Computed values

With DFT (LDA), we obtain for PbHg4S5 [Imm2, orthorhombic] (under biaxial strain of +1% in the (100) plane) a V/N of 26 Å³/atom. With rev-vdW-DF2, we obtain for GST-124 [R3m, rhombohedral] (under uniaxial strain of -3% in the [1-100] direction) a V/N of 31 Å³/atom. With MACE-MPA-0 (machine-learned potential), we obtain for lanthanum aluminum oxide [P3m1, trigonal] (remark: doubtful: it relaxed to a cell whose proportions differ from the given one's by over 8%) a V/N of 14 Å³/atom. As measured, LaAlO3 (Pm-3m) has a volume of 11.08 Å³/atom (diffraction). Calculations on Rh3Si2 [P-3m1, trigonal] (under biaxial strain of +2% in the (0001) plane) with MACE-MPA-0 (machine-learned potential) yield a V/N of 14 Å³/atom.